{"formula": "stannite ZnCu₂GeSe₄", "sg": "I4̄2m", "xc": "DFT (r2SCAN)", "elastic constant C44 [GPa]": 41.93, "Poisson's ratio (Hill average)": 0.307, "longitudinal speed of sound in a polycrystal [km/s]": 4.420, "transverse speed of sound in a polycrystal [km/s]": 2.332, "elastic Debye temperature [K]": 277.9, "experimental value": "Debye temperature = 260 K (polycrystal, from elastic constants, from ultrasonic pulse-echo speeds of sound)"}
{"formula": "PbPt₆Sb", "sg": "P4/mmm", "case": "-0.75% axial strain in the [110] direction", "xc": "DFT-PBEsol", "remark": "doubtful", "density of states within about 0.2 eV of the Fermi level [states/eV per atom]": 0.583}